Crystal, Symmetry, System, Functional, Remark, Volume [Å³/atom], lab value
B1 zirconium(III) nitride, -, 2 GPa, PBE, -, 12.1, ZrN (Fm-3m) at ambient pressure: volume = 11.99 Å³/atom (diffraction)
PbZrO3 (lead zirconium oxide), "Amm2, #38", (100) in-plane biaxial strain of -3%, PET-MAD-S 1.6 (machine-learned potential), -, 14.1, unstrained PbZrO3 (Amm2): volume = 14.36 Å³/atom (diffraction)
InGaAsSb, "Ima2, #46", -, PBEsol, -, 28.4, -
NbW7, Im-3m, -, PBE, -, 16.3, -
ZrSnSe4, C2/m, +1% uniaxial strain along [001], PBE+D3(BJ), -, 25.2, -
In2Al3N2As3, "R3m, #160", -, MACE-MPA-0 (machine-learned potential), -, 20.1, -
HfTiZr2O8, "I-42m, #121", -, r²SCAN, -, 11.0, -
MgZn2O3, "P63mc, #186", 12 GPa, rSCAN, -, 11.0, -
Ti2PtNiSi2, "Pmn21, #31", -, SCAN, -, 13.7, -
layered perovskite Sr2MoO4, "I4/mmm, #139", -, SevenNet-l3i5 (machine-learned potential), -, 15.0, -
TiSi (titanium monosilicide), "Cmmm, #65", -, LDA, -, 13.8, -
Bi3Te2S, P-3m1, -2.4% biaxial strain in the (0001) plane, PET-MAD-S 1.6+D3(BJ) (machine-learned potential), -, 31.8, -
TaMoN2, "P3m1, #156", -, PET-OMat-S (machine-learned potential), -, 12.6, -
Be2Cr, "P63/mmc, #194", -, MACE-MPA-0 (machine-learned potential), -, 8.8, -
L12 Ni3Pt, -, -, PBEsol, -, 11.7, -
HfSSe, "P21/m, #11", -, LDA, -, 22.1, -
hexagonal Ni2In, "P63/mmc, #194", 10 GPa, PBE, -, 13.3, Ni2In (P63/mmc) at ambient pressure: volume = 13.56 Å³/atom (diffraction)
GeSn2SiO8, Cmm2, -, PBEsol, -, 10.3, -
SnGe3O8, "C2/m, #12", -, rigid-ion Morse (force field), -, 10.0, -
MgTe (magnesium telluride), "P63mc, #186", -, PBEsol, -, 33.3, -
Cd2InSbO2, "I4/mmm, #139", 2.5 GPa, CHGNet 0.3.0 (machine-learned potential), -, 19.4, -
γ-trilithium vanadate, -, -3% [001] uniaxial strain, r²SCAN, -, 10.6, unstrained Li3VO4 (Pmn21): volume = 10.65 Å³/atom (diffraction)
Cd3ZnSe4, "Cm, #8", -, PBEsol, -, 26.7, -
NbPt3, "Pm-3m, #221", -, r²SCAN, -, 15.7, NbPt3 (P21/m): volume = 15.35 Å³/atom (diffraction)
Cd4HgSe5, "P63mc, #186", -, PBEsol, -, 28.4, -
LaYCo4P4, "C2/m, #12", (001) in-plane biaxial strain of -1%, SevenNet-0 (machine-learned potential), -, 14.5, -
InAs, P63/mmc, -, LDA, -, 22.5, InAs (F-43m): volume = 27.79 Å³/atom (diffraction)
B2 MgY, "Pm-3m, #221", -, PBEsol, -, 26.5, volume = 27.37 Å³/atom (diffraction)
Ga2AlSbAs2, "P3m1, #156", -, r²SCAN, -, 25.0, -
CuPt-type Ga2AsSb, -, (11-20) in-plane biaxial strain of +2.4%, PBEsol, -, 26.5, -
W3MoSe3Te5, "Pm, #6", -, PBE+D3(BJ), -, 22.9, -
VZr2CN2, "I4mm, #107", -, PBE, doubtful, 11.5, -